Computed values

According to MACE-MPA-0 (machine-learned potential), K₂SrCd₂O₄ (C2/m) has an E_form of -1.6 eV/atom.

At the PBEsol level, Sc₈SeS₅ (Immm) shows a volume of 19 Å3/atom.

According to EAM (force field), Mg₅Ni (P4/mmm) (remark: doubtful: it relaxed to a cell whose proportions differ from the given one's by over 8%) has a polycrystalline shear modulus in the Voigt-Reuss-Hill approximation of 19.76 GPa, an E_VRH of 51.80 GPa, a C11 of 79.23 GPa, a C12 of 19.03 GPa, a C13 of 39.11 GPa and a C33 of 57.74 GPa.

At the HSE06 level, TaNiSi (101̄0) (P6̄2m) (thickness t = 10.6 Å) shows a density of states within about 0.2 eV of the Fermi energy of 0.403 states/eV per atom.

At the r²SCAN level, Al-site Hg (4-fold site) in RuPtAl₄ (R3̄m) (1 in every 16 substituted) shows a length of lattice vector a of 4.154 Å, a lattice constant c of 20.72 Å, an avg. dopant–NN distance (4 neighbors) of 2.669 Å and a per-atom volume change ΔV/V0 of 2.069 %.

According to r²SCAN, Be substituting for Si in Cu2HgSiS4 (Pmn21) (1 in 4) has a substitution energy E_sub of 0.4 eV.

According to r²SCAN-L, Ba₂ZnO₃ (C2/c) (remark: doubtful: it includes the strain energy of another functional's geometry) has an E_form of -2.4 eV/atom.

According to r²SCAN, B substituting for Zn (site 4 of 4) in MgZn4S3Te2 (R3m) (25% B) has a length of lattice vector a of 4.138 Å, a lattice constant c of 48.31 Å, an avg. dopant–NN distance (4 neighbors) of 2.370 Å and a per-atom volume change ΔV/V0 of -0.663 %.

According to N12, Mg₂LaPt₂ (100) (I4/mmm) (thickness t = 6.1 Å) has an electron work function of 3.3 eV.

According to HSE06, a neutral Ni antisite on the Ag site in NiAgAl₂ (P4/mmm) (simulation box of 32 atoms) has a density of states within about 0.4 eV of the Fermi energy of 0.226 states/eV per atom.

According to HSE06+D3(BJ), a nanosheet of UO₂Br (Cmcm) (1L) has a computed energy gap of 2.4 eV.

According to LDA (VWN), the (001) surface of V2Pt (Fmmm) (11.7 Å film) (remark: doubtful: it includes the strain energy of another functional's geometry) has a surface formation energy of 3.6 J m-2.

At the PET-OMAD-S (machine-learned potential) level, a neutral Se-on-Sn antisite (site 2 of 2) in TaSn3Se8 (P-3m1) (36-atom cell, from the pure elements) (remark: doubtful: it includes the strain energy of another functional's geometry) shows an energy of formation of 1.4 eV.

At the HSE06 level, YRuSb₂ (100) (P4/nmm) (thickness t = 13.0 Å) shows a density of states within about 0.2 eV of the Fermi energy of 0.309 states/eV per atom.

According to HSE06, Mg₃Bi₂ (0001) (R3̄c) (thickness t = 11.5 Å) has an E_vac − E_CBM of 4.4 eV.

At the r²SCAN level, As substituting for Sn in Ag2ZnSnS4 (I-42m) (1 in 4) shows a length of lattice vector a of 5.469 Å, a lattice constant c of 12.15 Å, an avg. dopant–NN distance (4 neighbors) of 2.354 Å and a per-atom volume change ΔV/V0 of -0.877 %.

According to PET-OMat-S (machine-learned potential), PbSn5Te6 (C2/m) has a polycrystalline shear modulus in the Voigt-Reuss-Hill approximation of 20.19 GPa, an E_VRH of 51.36 GPa, a Poisson's ratio from the Hill-averaged bulk and shear moduli of 0.272, a polycrystalline P-wave velocity of 3.147 km/s, a polycrystalline transverse sound velocity of 1.761 km/s and an elastic Debye temperature θD of 181.4 K.

At the PET-OMAD-S (machine-learned potential) level, LaIrPtSi2 (P4/nmm) shows a lowest zone-centre optic mode frequency (negative when imaginary) of 73.26 cm⁻¹.

According to r²SCAN+rVV10, Cu₂ZnSiO₄ (010) (C2/m) (thickness t = 5.6 Å) has a surface formation energy of 0.8 J m-2.

At the vdW-DF-C09 level, WV₂IrO₈ (Imm2) shows a density of states within about 0.4 eV of the Fermi energy of 0.354 states/eV per atom, a spin polarization near the Fermi level of 55.31 % and a largest local spin magnetic moment μ_spin of 1.104 Bohr magnetons.

According to PBEsol, a neutral In vacancy in Ni₆In₂N (Fm3̄m) (relative to the pure elements, supercell of 36 atoms) has an energy of formation of 2.1 eV.

According to r²SCAN, AgZnGa (P3m1) has an E_form of 0.0 eV/atom.

According to PBEsol, Ag₂SiTe₃ (010) (P2₁/c) (thickness t = 3.6 Å) has an average distance from each atom to its closest neighbor of 2.532 Å, a vertical distance between the film's topmost and bottommost nuclei of 2.737 Å and a shortest interatomic distance of 2.432 Å.

At the PBEsol level, BeO (110) (F4̄3m) (thickness t = 13.4 Å) shows a computed energy gap of 5.9 eV. Measurements on bulk BeO (wurtzite, P63mc) find a band gap of 10.6 eV.

At the r²SCAN+SOC level, Au-site Ag in SrAu₂Ga (P6₃/mmc) (1 in every 16 substituted) (remark: doubtful: it includes the strain energy of another functional's geometry) shows a substitution energy E_sub of 0.6 eV.

According to vdW-DF3-opt2, the (11-20) surface of Ba3Ca (P-6m2) (4.2 Å film) (remark: doubtful: it includes the strain energy of another functional's geometry) has a surface formation energy of 0.4 J m-2.

At the r²SCAN+rVV10 level, the (010) surface of MnPt2Zn8 (Immm) (7.0 Å film) (remark: not the ground state) shows an electron work function of 4.4 eV.

According to MS-PBEl, Cu-site Ag (3-fold site) in Ca₂LaCu₄Si₄ (C2/m) (1 in every 12 substituted) has a density of states within about 0.4 eV of the Fermi energy of 0.427 states/eV per atom.

According to MVS, FePtMn₂Ni₄ (Amm2) has a net magnetic moment μ of 1.7 μB per atom.

At the PBEsol+U level, the (100) surface of SmRh2B2C (I4/mmm) (3.8 Å film) shows a net magnetic moment μ of 1.0 μB per atom.

According to LDA, SnSi₆C (010) (Cm) (thickness t = 3.6 Å) has a valence band maximum below the vacuum level of 4.9 eV.

According to LDA, Ta₃Ir (Pm3̄n) (remark: doubtful: it includes the strain energy of another functional's geometry) has an E_form of -0.5 eV/atom.